Computed values

formula  symmetry  system  experiment  theory  volume [Å³/atom]
MoSe2  Pa-3, no. 205  -  -  MACE-MPA-0 (machine-learned potential)  19.6
CuSnO2  I4mm, no. 107  -  -  DFT-LDA  15.1
In3Ga5Sb8  P3m1, no. 156  -  -  PET-MAD-S 1.6 (machine-learned potential)  31.2
CuTaS3  Pnma, no. 62  (001)-plane biaxial strain: +2.4%  unstrained CuTaS3 (Pnma): volume 19.80 Å³/atom (diffraction)  DFT (PBEsol)  19.6
HfCo6Ge6  P6/mmm  -  -  PET-OMat-S (machine-learned potential)  13.2
PbO  Fm-3m, no. 225  -  PbO (P4/nmm): volume 19.83 Å³/atom (295 K, diffraction)  r2SCAN meta-GGA  17.7
HfZrN2  P-6m2, no. 187  +1.2% uniaxial deformation along [0001]  -  vdW-DF-C09  11.8
Zn5S4Te  I-4m2, no. 119  -  -  Stillinger-Weber (force field)  21.7
Ni2Cu2Al  I4/mmm, no. 139  -  -  DFT (PBE)  11.8
WAl3  I4/mmm, no. 139  -  -  rev-vdW-DF2  15.1
Na2O  Pn-3m, no. 224  -  Na2O (Fm-3m): volume 14.25 Å³/atom (diffraction)  DFT-LDA  19.9
PtRuNi2Si4  Pm, no. 6  (001)-plane biaxial strain: -0.8%  -  DFT (PBE)  13.3